Ta2MnRu (Fm-3m) / PET-OMat-S (machine-learned potential) / aggregate compressional wave velocity V_P 4.931 km/s / speed of sound (shear waves, polycrystal) 2.343 km/s / elastic Debye temperature θ_D 316.9 K
HfTaNbCu (F-43m, #216) / SevenNet-l3i5 (machine-learned potential) / aggregate compressional wave velocity V_P 3.616 km/s / speed of sound (shear waves, polycrystal) 1.238 km/s / elastic Debye temperature θ_D 161.2 K
NbRuCuAl (F-43m, #216) / PET-OMAD-S (machine-learned potential) / aggregate compressional wave velocity V_P 5.151 km/s / speed of sound (shear waves, polycrystal) 1.917 km/s / elastic Debye temperature θ_D 267.4 K
Zn2ZrO4 (Fd-3m, #227) / PET-MAD-S 1.6 (machine-learned potential) / aggregate compressional wave velocity V_P 6.378 km/s / speed of sound (shear waves, polycrystal) 2.992 km/s / elastic Debye temperature θ_D 442.4 K
ordered Mg0.25Zn0.25Cd0.5Te0.75Se0.25 (Cm, #8) / DFT-PBEsol / aggregate compressional wave velocity V_P 3.505 km/s / speed of sound (shear waves, polycrystal) 1.729 km/s / elastic Debye temperature θ_D 184.7 K
ordered In0.625Al0.375P (Cm, #8) / DFT-PBEsol / aggregate compressional wave velocity V_P 5.523 km/s / speed of sound (shear waves, polycrystal) 3.019 km/s / elastic Debye temperature θ_D 350.6 K
YZr3N4 (Pm-3m, #221) / PET-OMAD-S (machine-learned potential) / aggregate compressional wave velocity V_P 7.732 km/s / speed of sound (shear waves, polycrystal) 4.559 km/s / elastic Debye temperature θ_D 651.9 K
K2VBr3F (Immm) / DFT-PBEsol (remark: not the ground state) / aggregate compressional wave velocity V_P 3.450 km/s / speed of sound (shear waves, polycrystal) 1.699 km/s / elastic Debye temperature θ_D 192.5 K
rock-salt RbCl (Fm-3m) / DFT-r2SCAN / aggregate compressional wave velocity V_P 3.177 km/s / speed of sound (shear waves, polycrystal) 1.734 km/s / elastic Debye temperature θ_D 174.1 K; vs measured: longitudinal speed of sound 3.08 km/s (at 298 K), transverse speed of sound 1.653 km/s (rock salt, 300 K, Hill average of single-crystal elastic constants, ultrasonic pulse), Debye temperature 161.5 K (NaCl structure, from elastic constants)
SrCu2 (Fd-3m, #227) / SevenNet-l3i5 (machine-learned potential) / aggregate compressional wave velocity V_P 3.809 km/s / speed of sound (shear waves, polycrystal) 1.968 km/s / elastic Debye temperature θ_D 243.7 K
SrAg4In (F-43m) / PET-OMat-S (machine-learned potential) / aggregate compressional wave velocity V_P 3.211 km/s / speed of sound (shear waves, polycrystal) 1.600 km/s / elastic Debye temperature θ_D 190.2 K
AlIn3S4Se2 (Cm) / DFT-PBEsol / aggregate compressional wave velocity V_P 3.080 km/s / speed of sound (shear waves, polycrystal) 1.776 km/s / elastic Debye temperature θ_D 191.8 K
ordered Y3Zn0.5Hg1.5In (I4mm, #107) / DFT-PBEsol / aggregate compressional wave velocity V_P 3.594 km/s / speed of sound (shear waves, polycrystal) 1.779 km/s / elastic Debye temperature θ_D 204.6 K
Hf3MoCN3 (Pm-3m, #221) / MACE-MPA-0 (machine-learned potential) / aggregate compressional wave velocity V_P 6.205 km/s / speed of sound (shear waves, polycrystal) 3.398 km/s / elastic Debye temperature θ_D 499.6 K
HfZnCuAl (F-43m) / HISS / aggregate compressional wave velocity V_P 4.563 km/s / speed of sound (shear waves, polycrystal) 2.260 km/s / elastic Debye temperature θ_D 303.2 K
Cu3InGa2Te6 (Cm, #8) / DFT-PBEsol / aggregate compressional wave velocity V_P 3.601 km/s / speed of sound (shear waves, polycrystal) 1.783 km/s / elastic Debye temperature θ_D 196.8 K
Y2Ag5PtP2 (Fmm2, #42) / DFT-PBEsol / aggregate compressional wave velocity V_P 4.203 km/s / speed of sound (shear waves, polycrystal) 2.052 km/s / elastic Debye temperature θ_D 258.9 K
Cs2SCl6 (Fm-3m, #225) / PET-OMAD-S (machine-learned potential) / aggregate compressional wave velocity V_P 2.876 km/s / speed of sound (shear waves, polycrystal) 1.825 km/s / elastic Debye temperature θ_D 193.9 K
FeCd2Ag (P4/mmm, #123) / DFT-PBEsol / aggregate compressional wave velocity V_P 3.893 km/s / speed of sound (shear waves, polycrystal) 1.790 km/s / elastic Debye temperature θ_D 235.3 K
VMo (Pm-3m, #221) / DFT-r2SCAN / aggregate compressional wave velocity V_P 6.178 km/s / speed of sound (shear waves, polycrystal) 2.757 km/s / elastic Debye temperature θ_D 381.3 K
Ta2NbW3C4 (Pm, #6) / DFT-PBEsol / aggregate compressional wave velocity V_P 5.976 km/s / speed of sound (shear waves, polycrystal) 3.211 km/s / elastic Debye temperature θ_D 466.8 K
Lu4PdPt3P4 (Fmm2, #42) / DFT-PBEsol / aggregate compressional wave velocity V_P 4.145 km/s / speed of sound (shear waves, polycrystal) 2.020 km/s / elastic Debye temperature θ_D 259.3 K
Pd2In (Fd-3m) / MACE-MPA-0 (machine-learned potential) / aggregate compressional wave velocity V_P 3.671 km/s / speed of sound (shear waves, polycrystal) 1.499 km/s / elastic Debye temperature θ_D 192.0 K
InGa3P2Sb2 (Amm2) / DFT-HSE06 / aggregate compressional wave velocity V_P 4.732 km/s / speed of sound (shear waves, polycrystal) 2.739 km/s / elastic Debye temperature θ_D 306.2 K
In3SnGe2Sb3 (R3) / DFT-PBEsol / aggregate compressional wave velocity V_P 3.222 km/s / speed of sound (shear waves, polycrystal) 1.686 km/s / elastic Debye temperature θ_D 189.0 K
L12 AgCu3 (Pm-3m, #221) / HSEsol / aggregate compressional wave velocity V_P 4.517 km/s / speed of sound (shear waves, polycrystal) 2.211 km/s / elastic Debye temperature θ_D 315.1 K
Al6PAs5 (C222, #21) / DFT-PBEsol / aggregate compressional wave velocity V_P 6.058 km/s / speed of sound (shear waves, polycrystal) 3.400 km/s / elastic Debye temperature θ_D 399.5 K
Pt7Ag (Fm-3m) / PET-OMat-S (machine-learned potential) / aggregate compressional wave velocity V_P 3.914 km/s / speed of sound (shear waves, polycrystal) 1.690 km/s / elastic Debye temperature θ_D 226.8 K
CaMgSi (F-43m, #216) / PET-MAD-S 1.6+D3(BJ) (machine-learned potential) / aggregate compressional wave velocity V_P 6.769 km/s / speed of sound (shear waves, polycrystal) 3.989 km/s / elastic Debye temperature θ_D 449.8 K
Sr2TlInCl2Br4 (Pm) / DFT-PBEsol / aggregate compressional wave velocity V_P 2.207 km/s / speed of sound (shear waves, polycrystal) 1.180 km/s / elastic Debye temperature θ_D 122.4 K
ordered Ba0.5Sr0.5S0.25Se0.75 (Pmmm, #47) / DFT-PBEsol / aggregate compressional wave velocity V_P 4.104 km/s / speed of sound (shear waves, polycrystal) 2.365 km/s / elastic Debye temperature θ_D 246.9 K
NaPd2H (Fd-3m, #227) / DFT-PBEsol / aggregate compressional wave velocity V_P 3.959 km/s / speed of sound (shear waves, polycrystal) 1.552 km/s / elastic Debye temperature θ_D 209.6 K